Computed values

PBEsol gives orthorhombic ordered Ba$_{0.5}$Ca$_{0.5}$TiO$_3$ [Imm2] (-1% biaxial strain in the (001) plane) an a of 5.504 angstrom, a b-axis length of 7.724 angstrom, a c-axis lattice parameter of 5.690 angstrom, a density of 5.068 g/cm3, a mean distance to the closest neighbouring atom of 2.012 angstrom and a minimum distance from O to its nearest neighbors of 1.857 angstrom.
PBE gives β-NaFeO2-type MgSiN$_2$ an a of 5.309 angstrom, a b-axis length of 6.495 angstrom, a c-axis lattice parameter of 5.027 angstrom, a density of 3.081 g/cm3, a mean distance to the closest neighbouring atom of 1.836 angstrom and a minimum distance from N to its nearest neighbors of 1.745 angstrom. In experiments on it, a = 5.271, b = 6.469, c = 4.984 Å (10 K, time-of-flight neutron powder diffraction, on the paper's own axes) and the density is 3140 kg/m³ (ceramic, 300 K).
r2SCAN gives tetragonal TaNbS$_5$ [I4mm] an a of 6.479 angstrom, a c-axis lattice parameter of 11.37 angstrom, a density of 3.021 g/cm3 and a mean distance to the closest neighbouring atom of 2.321 angstrom.
PBE gives monoclinic CrMn$_3$O$_8$ [C2/m] (+1.6% uniaxial strain along [001]) an a of 8.765 angstrom, a b-axis length of 5.759 angstrom, a c-axis lattice parameter of 4.502 angstrom, a density of 5.039 g/cm3, a mean distance to the closest neighbouring atom of 1.893 angstrom and a minimum distance from Cr to its nearest neighbors of 1.901 angstrom.
PBEsol gives tetragonal Sc$_6$HgAlC$_2$ [P4/mmm] (-1.5% biaxial strain in the (001) plane) an a of 4.394 angstrom, a c-axis lattice parameter of 9.053 angstrom, a density of 4.953 g/cm3, a mean distance to the closest neighbouring atom of 2.392 angstrom, a minimum distance from Hg to its nearest neighbors of 3.107 angstrom and a maximum first-shell Hg–neighbour separation r$_{max}$ of 3.172 angstrom.
PBEsol gives cubic LiIrAl$_2$ [Fm$\bar{3}$m] an a of 5.993 angstrom, a density of 7.812 g/cm3 and a mean distance to the closest neighbouring atom of 2.595 angstrom. In experiments on it, a = 6.006 Å (diffraction).
r2SCAN gives orthorhombic Ba$_3$HfTi$_2$O$_9$ [Amm2] an a of 12.05 angstrom, a b-axis length of 5.800 angstrom, a c-axis lattice parameter of 5.830 angstrom, a density of 6.769 g/cm3 and a mean distance to the closest neighbouring atom of 2.108 angstrom.
PBEsol predicts that tetragonal TiVCN [P4/mmm] has an a of 2.967 angstrom, a c-axis lattice parameter of 4.135 angstrom, a density of 5.694 g/cm3, a mean distance to the closest neighbouring atom of 2.068 angstrom, a minimum distance from N to its nearest neighbors of 2.068 angstrom and a maximum first-shell N–neighbour separation r$_{max}$ of 2.098 angstrom.
PBEsol predicts that trigonal InGa$_3$N$_3$As [P3m1] (-1.2% uniaxial strain along [0001]) has an a of 3.451 angstrom, a c-axis lattice parameter of 11.48 angstrom, a density of 6.181 g/cm3, a mean distance to the closest neighbouring atom of 2.034 angstrom, a minimum distance from As to its nearest neighbors of 2.325 angstrom and a maximum first-shell As–neighbour separation r$_{max}$ of 2.461 angstrom.
PBEsol predicts that Cd2Sn2C3 [R3m] has an a of 3.691 angstrom, a c-axis lattice parameter of 29.50 angstrom, a density of 7.130 g/cm3 and a mean distance to the closest neighbouring atom of 2.215 angstrom.
PBEsol predicts that hexagonal ordered W$_{0.8}$Mo$_{0.2}$N [P$\bar{6}$m2] (-0.8% biaxial strain in the (0001) plane) has an a of 2.824 angstrom, a c-axis lattice parameter of 14.44 angstrom, a density of 15.01 g/cm3, a mean distance to the closest neighbouring atom of 2.168 angstrom, a minimum distance from W to its nearest neighbors of 2.143 angstrom and a maximum first-shell W–neighbour separation r$_{max}$ of 2.183 angstrom.
PBE predicts that orthorhombic TiVCo$_2$ [Pmm2] has an a of 2.703 angstrom, a b-axis length of 4.152 angstrom, a c-axis lattice parameter of 4.433 angstrom, a density of 7.230 g/cm3, a mean distance to the closest neighbouring atom of 2.500 angstrom and a minimum distance from Ti to its nearest neighbors of 2.499 angstrom.